Compound  Symmetry  System  Functional  Remark  Result  measured
MnS  No. 194  on the lattice of MnSe  PW91  -  D(E) averaged from about 0.2 eV below to about 0.2 eV above EF 0.577 states/eV per atom; mean Fermi speed 3.823 10⁵ m/s; spin polarization near EF 37.47 %; highest spin magnetic moment among all atomic sites 4.437 μB  unstrained MnS (α, Fm-3m): ordered moment 5 μB (for Mn, 4.2 K)
HfC  No. 225  on the lattice of NbC  rSCAN  -  D(E) averaged from about 0.2 eV below to about 0.2 eV above EF 0.121 states/eV per atom  -
SrRuO3  No. 74  -  SCAN  -  D(E) averaged from about 0.2 eV below to about 0.2 eV above EF 1.079 states/eV per atom; highest spin magnetic moment among all atomic sites 0.000 μB  SrRuO3 (Pnma): ordered moment 1.4 μB (for Ru, at a low temperature, by neutron diffraction, on a powder)
Li2AuGa  F-43m  -  DFT-PBEsol  -  D(E) averaged from about 0.2 eV below to about 0.2 eV above EF 0.292 states/eV per atom; mean Fermi speed 10.41 10⁵ m/s; arithmetic mean of the Voigt and Reuss shear moduli 31.97 GPa; E_Hill 83.23 GPa; elastic stiffness c11 86.20 GPa; elastic stiffness c12 61.84 GPa  -
MoFeB2  No. 26  -  DFT-PBE  -  D(E) averaged from about 0.2 eV below to about 0.2 eV above EF 0.602 states/eV per atom; spin polarization near EF -38.56 %; highest spin magnetic moment among all atomic sites 1.459 μB  -
MgAl2  No. 164  on the lattice of CdAl2  DFT-PBEsol  doubtful  D(E) averaged from about 0.2 eV below to about 0.2 eV above EF 0.358 states/eV per atom  -
TiNb2MoN4  No. 156  +1% biaxial strain in the (11-20) plane  DFT-PBEsol  -  D(E) averaged from about 0.2 eV below to about 0.2 eV above EF 0.371 states/eV per atom; energy relative to the unstrained structure 4.650 meV/atom; direction-averaged in-plane stress σip (positive for tension) 7.023 GPa  -
TaPdGe  No. 129  -  DFT (LDA)  -  D(E) averaged from about 0.2 eV below to about 0.2 eV above EF 0.658 states/eV per atom  -
SbBN2  P3m1  -  PW91  -  D(E) averaged from about 0.2 eV below to about 0.2 eV above EF 0.232 states/eV per atom; mean Fermi speed 4.406 10⁵ m/s  -
ordered HgTe0.5S0.5  No. 123  at 1 GPa  DFT (LDA)  -  D(E) averaged from about 0.2 eV below to about 0.2 eV above EF 0.439 states/eV per atom; mean Fermi speed 7.329 10⁵ m/s  -
YAl2BSb4  No. 156  on the lattice of ScAl2BSb4  DFT-PBE  doubtful  D(E) averaged from about 0.2 eV below to about 0.2 eV above EF 0.059 states/eV per atom  -
Fe5Co2Ni3  No. 10  +1% uniaxial strain along [010]  DFT-PBEsol  -  D(E) averaged from about 0.2 eV below to about 0.2 eV above EF 0.961 states/eV per atom; spin polarization near EF -45.48 %; highest spin magnetic moment among all atomic sites 2.544 μB; energy relative to the unstrained structure 0.380 meV/atom; uniaxial normal stress (compression negative) 1.631 GPa  -
KMnP  P4/nmm  +1.5% biaxial strain in the (001) plane  DFT-PBE  not the ground state  D(E) averaged from about 0.2 eV below to about 0.2 eV above EF 0.805 states/eV per atom; spin polarization near EF -50.63 %; highest spin magnetic moment among all atomic sites 1.733 μB; energy relative to the unstrained structure 3.040 meV/atom; direction-averaged in-plane stress σip (positive for tension) 1.134 GPa  unstrained KMnP (P4/nmm): ordered moment 3.96 μB (powder, for Mn, 12 K, neutron diffraction)
Sr2TiMnTe6  P-3m1  -  RPBE  -  D(E) averaged from about 0.2 eV below to about 0.2 eV above EF 0.571 states/eV per atom; spin polarization near EF 14.88 %; highest spin magnetic moment among all atomic sites 3.092 μB  -
RuCoNiSi6  No. 107  at 4.5 GPa  DFT (LDA)  -  D(E) averaged from about 0.2 eV below to about 0.2 eV above EF 0.358 states/eV per atom  -
NiCu3As2  No. 115  on the lattice of PtCu3As2  DFT (LDA)  -  D(E) averaged from about 0.2 eV below to about 0.2 eV above EF 0.429 states/eV per atom  -